Simulation summary

crystal, symmetry, method, theoretical electronic band gap [eV], observed
MoOF4, P21/c, r²SCAN+rVV10, 4.23, -
SrMg2N2, P-3m1, r2SCAN, 2.42, -
monoclinic KBa15NpW7O40, #8, HSE06, 3.02, -
beta-zirconium molybdate, -, HSE06, 4.35, -
monoclinic SrMgB2O5, #15, HSE06, 6.96, -
wurtzite-derived cadmium germanium nitride, -, HSE06, 2.31, -
monoclinic Cu2GeTeSe2, #9, HSE06, 0.73, -
monoclinic CaAl2SiO6, #5, HSE06, 6.53, -
Li6Hg3Al4SiS14, P3, HSE06, 3.16, -
monoclinic LiAs3O8, #14, HSE06, 3.10, -
orthorhombic MgInPSe, #31, HSE06, 2.12, -
trirutile zinc tantalate, -, DD-RSH-CAM with spin-orbit coupling, 5.47, ZnTa2O6 (Pbcn): band gap 4.36 eV
cubic Mg12Zn3ReTe16, #217, HSE06, 2.13, -
rhombohedral AuScO2, #166, G0W0 with spin-orbit coupling, 3.19, -
cubic SrCdZn3Se5, #198, HSE06, 2.23, -
rhombohedral KBe4P3, #166, HSE06, 1.34, -
monoclinic ordered In0.5Al0.5I2, #11, HSE06, 3.45, -
BiNb3O10, P-1, r2SCAN, 1.90, -
orthorhombic CoScO3, #73, HSE06, 2.67, -
cubic Sc2V2O7, #227, r2SCAN, 0.00, -
orthorhombic Ni8Zn2N3, #65, r2SCAN, 0.00, -
rhombohedral LaAlO3, R-3c, HSE06, 5.30, "band gap 5.6 eV (single crystal, optical measurement)"
monoclinic ordered Cs0.5K0.5InF3, #7, r2SCAN, 4.09, -
tetragonal BiNb6O10(AsO4)5, #81, HSE06, 2.94, -
double perovskite Sr2ScTaO6, #14, HSE06, 5.12, -
Nb3Si2, P4/mbm, r2SCAN, 0.00, -
orthorhombic Ba4Al6O12(O2), #42, DD-r²SCANH with spin-orbit coupling, 6.32, -
SnSiO3, R-3, evGW0, 4.31, -
rhombohedral Sr3SiN3, #148, HSE06, 0.56, -
triclinic KSbF5, #1, r²SCAN+rVV10, 4.04, -
monoclinic TaS2Cl2, #12, G0W0 with spin-orbit coupling, 3.05, -
tetragonal ZnAl2GeAs4, #121, HSE06 with spin-orbit coupling, 1.51, -